compound & space group & case & method & result & expt. \\
\hline
TaRhAl₂ & P4/mmm & fixed TaRhCo₂ cell & RPBE & electronic density of states near the Fermi level (within about 0.2 eV) 0.468 states/eV per atom; average electron speed at the Fermi level 5.393 10⁵ m/s & - \\
ZrWN & P3m1 & - & WC & electronic density of states near the Fermi level (within about 0.2 eV) 0.322 states/eV per atom; average electron speed at the Fermi level 6.232 10⁵ m/s & - \\
AlB2-type TiB₂ & P6/mmm & - & revPBE & electronic density of states near the Fermi level (within about 0.2 eV) 0.125 states/eV per atom & - \\
L10 TiAl & - & pressurized to 15 GPa & PBEsol & electronic density of states near the Fermi level (within about 0.2 eV) 0.846 states/eV per atom; average electron speed at the Fermi level 3.929 10⁵ m/s; unscreened plasma energy averaged over polarisation directions 5.338 eV; in-plane Drude plasma frequency 5.505 eV; intraband plasma energy for polarisation parallel to the c axis 4.989 eV; product of resistivity and electron mean free path, averaged over directions 7.840 10⁻¹⁶ Ω m² & - \\
RuIrGeTi & P4mm & - & AM05 & electronic density of states near the Fermi level (within about 0.2 eV) 0.765 states/eV per atom; average electron speed at the Fermi level 2.657 10⁵ m/s & - \\
NaCl-type ScS & - & pressurized to 8 GPa & PBEsol & electronic density of states near the Fermi level (within about 0.2 eV) 0.460 states/eV per atom; average electron speed at the Fermi level 8.077 10⁵ m/s; unscreened plasma energy averaged over polarisation directions 7.152 eV; product of resistivity and electron mean free path, averaged over directions 8.180 10⁻¹⁶ Ω m² & - \\
hcp Pb & - & - & PBE & electronic density of states near the Fermi level (within about 0.2 eV) 0.579 states/eV per atom; average electron speed at the Fermi level 9.906 10⁵ m/s & - \\
CdZn₂Sb₂ & P3̄m1 & - & PBEsol & electronic density of states near the Fermi level (within about 0.2 eV) 0.259 states/eV per atom; Hill shear modulus 18.67 GPa; aggregate Young's modulus Y (VRH) 50.35 GPa; elastic constant C11 83.16 GPa; elastic constant C12 45.61 GPa; elastic constant C13 36.46 GPa & - \\
YS & Fm3̄m & fixed YSe cell & r2SCAN & electronic density of states near the Fermi level (within about 0.2 eV) 0.522 states/eV per atom; average electron speed at the Fermi level 7.817 10⁵ m/s; Hill shear modulus 32.88 GPa; aggregate Young's modulus Y (VRH) 82.38 GPa; elastic constant C11 130.1 GPa; elastic constant C12 18.32 GPa & unstrained YS (Fm-3m): shear modulus = 48.88 GPa (single crystal, isotropic average of ultrasonic single-crystal elastic constants), Young's modulus = 125.5 GPa (single crystal, isotropic average of ultrasonic single-crystal elastic constants), C11 = 250 GPa, C12 = 20 GPa \\
ScAl₃ & Pm3̄m & fixed LiAl₃ cell & PBEsol & electronic density of states near the Fermi level (within about 0.2 eV) 0.292 states/eV per atom; average electron speed at the Fermi level 8.013 10⁵ m/s; unscreened plasma energy averaged over polarisation directions 5.885 eV; product of resistivity and electron mean free path, averaged over directions 12.76 10⁻¹⁶ Ω m² & - \\
rock-salt TaC & - & pressurized to 16 GPa & r2SCAN & electronic density of states near the Fermi level (within about 0.2 eV) 0.289 states/eV per atom; average electron speed at the Fermi level 10.33 10⁵ m/s; unscreened plasma energy averaged over polarisation directions 8.691 eV; product of resistivity and electron mean free path, averaged over directions 6.805 10⁻¹⁶ Ω m² & TaC (Fm-3m) at ambient pressure: plasma energy = 7.9 eV (fit to optical phase data) \\
cubic ScN & - & - & WC+SOC & electronic density of states near the Fermi level (within about 0.2 eV) 0.028 states/eV per atom & - \\